Simulation summary

optB86b-vdW gives orthorhombic AuSe2 [Pbca, #61] (no spin) a volume of 24 Å³ per atom.

r2SCAN gives monoclinic Y4B [P2_1/m, #11] a volume of 28 Å³ per atom.

r2SCAN predicts that Sr3BiO5 [P1] has a volume of 17 Å³ per atom.

r2SCAN predicts that MnFe2 [Cmcm] has a volume of 13 Å³ per atom.

r2SCAN gives tetragonal CoSnGe [P4/nmm, #129] a volume of 17 Å³ per atom.

r²SCAN+rVV10 predicts that triclinic MnSb2Se5 [P-1, #2] has a volume of 26 Å³ per atom.

r2SCAN gives hexagonal Ru4C [P6_3/mmc, #194] a volume of 12 Å³ per atom.

r²SCAN+rVV10 predicts that InSbSe3 [Fdd2] has a volume of 28 Å³ per atom.

r2SCAN gives tetragonal Ba2MoSnAs4 [P4_2/mcm, #132] a volume of 29 Å³ per atom.

r²SCAN+U+rVV10 predicts that rhombohedral CuZnVO4 [R3, #146] has a volume of 13 Å³ per atom.

r2SCAN gives monoclinic Nb3Mo2C [C2/m, #12] a volume of 15 Å³ per atom.

r2SCAN gives rhombohedral AlPO4 [R3m, #160] a volume of 17 Å³ per atom. Experimentally, AlPO4 (P3121) has a volume of 12.89 Å³/atom (diffraction).